Calculated properties

The tin–carbon complex (Sn_Si–C_i) in c-Si was studied in HSE06, where its trap level E_t − E_v (+1/0) equals 0.33 eV, its donor ionization energy (+1/0) equals 0.82 eV, its acceptor ionization energy (0/-1) equals 1.07 eV and its trap depth E_c − E_t (0/-1) equals 0.08 eV.
A (101) slab of Sr2ZnWO6 (I4/m, #87) (top layer a half-occupied layer of Zn, then O) was studied in r2SCAN, where its outward relaxation of surface Zn atoms relative to the slab center equals -0.61 Å.
Within r2SCAN with HSE06 band edges, a missing chlorine atom in La(CN2)Cl (P21/m, #11) (assuming phase equilibrium with the bulk decomposition products) is found to have a defect formation energy with E_F halfway between the VBM and CBM of 0.30 eV.
A (110) slab of CdSiN2 (I-42d, #122) (top layer N, then CdSi, from the bulk band edges) was studied in r2SCAN, where its EA equals 3.76 eV.
The (001) surface of Y2Co2In (Cmmm) (ending in half a plane of Y over Co2In) was studied in r2SCAN, where its outward relaxation of surface Y atoms relative to the slab center equals -0.29 Å.
A (20-1) slab of NiCr2S4 (C2/m, #12) (top layer S, then Cr, from the bulk band edges) was studied in HSE06, where its ionization potential (IP) equals 6.26 eV.
Within r2SCAN+rVV10 with HSE06 band edges, copper on the cadmium site in stannite Cu2CdGeTe4 (optimal growth conditions for forming the defect) is found to have a charge-state 0 formation energy (E_F at the VB maximum) of 0.42 eV and a charge-state -1 formation energy (E_F at the VB maximum) of 0.45 eV.
C vacancy in C4H7ClN2Na2O4S (Imma) (site 8h at 0 0.18 0.28) was studied in r2SCAN+rVV10 with HSE06 band edges, where its ZPL position for electron capture by a center of charge 0 equals 2.32 eV and its lattice relaxation energy for electron capture by the 0 charge state equals 1.87 eV.
Within HSE06, a (100) slab of Ba2PdF6 (Cmce, #64) (top layer a half-occupied layer of Pd, then 2 F, from the bulk band edges) is found to have an ionization potential (IP) of 8.38 eV.
The (100) surface of SrSc2S4 (Pnma) (ending in Sr over S) was studied in r2SCAN, where its specific surface energy equals 0.70 J/m².
The beryllium–magnesium complex (Be_Al–Mg_Al) in wurtzite AlN was studied in PBE0, where its trap level E_t − E_v (+1/0) equals 0.41 eV, its acceptor ionization energy (0/-1) equals 1.14 eV and its trap level E_t − E_v (-1/-2) equals 2.02 eV.
Silicon incorporated on the vanadium sublattice in Cu6NbVTe8 (P-42m, #111) (optimal growth conditions for forming the defect) was studied in r2SCAN+rVV10 with HSE06 band edges (remark: further charges may be stable), where its charge-state -1 formation energy (E_F at the VB maximum) equals 1.64 eV.
Within HSE06, a (210) slab of lime (CaO) (top layer CaO, then CaO, from the bulk band edges) is found to have an ionization potential (IP) of 5.02 eV.
NaCl-type BaS was studied in r2SCAN+rVV10, where its mean atomic volume equals 32.6 Å³/atom. In the lab, it shows a volume of 32.58 Å³/atom (diffraction).
Sulfur on the cadmium site in MgCd4S5 (R3m, #160) (3a (0, 0, 0.4)) was studied in r2SCAN+rVV10 with HSE06 band edges, where its number of unpaired electrons per defect of charge +2 equals 0.00, its number of unpaired electrons per defect of charge +1 equals 1, its number of unpaired electrons per defect of charge 0 equals 0.00 and its number of unpaired electrons per defect of charge -2 equals 0.00.
Within r2SCAN, a (001) slab of RbSc3F10 (Pmma, #51) (top layer a half-occupied layer of Sc, then Rb) is found to have a specific surface energy of 0.43 J/m².